Calculations on PtSSe (space group P6₃mc) with rev-vdW-DF2 yield a volume per atom of 20 Å3/atom. With HSE06 hybrid DFT, we obtain for TcPdO₄ (space group P2₁/c) (remark: doubtful: a missing or small moment may come from starting with too little spin, or none) a calculated bandgap of 0.0 eV. Calculations on Pt₂Ni₃B₂ (space group C2/m) (under 1.5 GPa pressure) with MACE-MPA-0 (machine-learned potential) yield a volume per atom of 11 Å3/atom. Calculations on TiAl3-type Pd₃In (space group I4/mmm) ([100]–[001] shear strain: +3.6%) with SOGGA yield a R at 589 nm of 63.10 %, a RI at 589 nm of 2.460, an extinction coefficient k at 589 nm of 3.833, a RI at 193 nm of 1.432 and an extinction coefficient k at 193 nm of 1.434. Calculations on CaGa₄O₇ (space group C2/c) ([010] axis strained uniaxially by +1%) with DFT (PBEsol) yield a volume per atom of 14 Å3/atom. When unstrained CaGa4O7 (C2/c) is measured, the volume is 13.36 Å³/atom (diffraction). With HSE06+BSE, we obtain for Sc₂H₂IBr₃ (space group P3m1) a 589 nm refractive index with excitonic contributions included of 2.656. Calculations on CaLa₃Pt₂Si₂ (space group P-1) with DFT (PBEsol) yield a density of electronic states g(E) within roughly 0.4 eV on either side of the Fermi level of 0.771 states/eV per atom and a relative energy vs. Pm ordering of 3.142 meV per atom. With r2SCAN meta-GGA, we obtain for Hf3InO (space group Cmcm) (-1.5% biaxial strain in the (001) plane) an a-axis lattice constant of 3.215 Å, a b-axis length of 11.32 Å, a unit-cell parameter c of 9.514 Å, a ρ_calc of 12.78 g/cm^3, an average distance from each atom to its closest neighbor of 2.376 Å and a shortest In–neighbor distance in the first coordination shell of 2.940 Å. With SCAN, we obtain for AgCuAl₂S₄ (space group I-42m) (biaxially strained by +1.5% in the (001) plane) a calculated Eg (direct) of 1.689 eV. Calculations on AgBiS (space group P1) (under 2 GPa pressure) with r2SCANh yield a volume per atom of 25 Å3/atom. With DFT (PBEsol), we obtain for Ti₆In₂N (space group P-3m1) (under 4.5 GPa pressure) a density of electronic states g(E) within roughly 0.2 eV on either side of the Fermi level of 1.171 states/eV per atom. With GFN1-xTB (tight binding), we obtain for anatase (titanium dioxide) (biaxially strained by -1% in the (001) plane) an E_strain of 1.380 meV per atom and an average in-plane stress (tensile positive) of -2.167 GPa. Calculations on Mn₂CoPb (space group F-43m) with SOGGA yield a density of electronic states g(E) within roughly 0.2 eV on either side of the Fermi level of 1.320 states/eV per atom, an average Fermi velocity of 2.115 10⁵ m/s, a spin polarisation of the electronic states near the Fermi level of -51.40 %, an elastic tensor component C11 of 93.04 GPa, an elastic tensor component C12 of 101.7 GPa and an elastic tensor component C44 of 62.63 GPa. Calculations on La₂ScInO₆ (space group P2₁/c) with DFT (PBEsol) (remark: doubtful) yield an orientationally averaged effective hole mass (harmonic average) of 1.403 m0. With DFT (PBEsol), we obtain for Mn₃Sn (space group P6₃/mmc) (under 2 GPa pressure) a volume per atom of 13 Å3/atom. Calculations on lithium hexafluoroantimonate (space group Fm-3m) with r2SCAN meta-GGA yield a formation energy per atom of -2.8 eV/atom.